First-principles data

With hybrid DFT (HSE06), we obtain for Ti3Ru2In3 (P-62m) a theoretical Eg of 0.00 eV. Experimentally, unstrained CuPS3 (P42/mnm) has a band gap of 2.2 eV (298 K, UV-vis diffuse reflectance). With TASK, we obtain for CuPS3 (P42/mnm) (+1.2% uniaxial strain along [001]) a theoretical Eg of 1.66 eV. With DFT (r2SCAN), we obtain for orthorhombic Ba4AsCl5 (Immm, orthorhombic) a theoretical Eg of 1.84 eV. Calculations on monoclinic La3HF2Cl6 (Cm, monoclinic) with HSE06+D3(BJ) yield a theoretical Eg of 5.60 eV.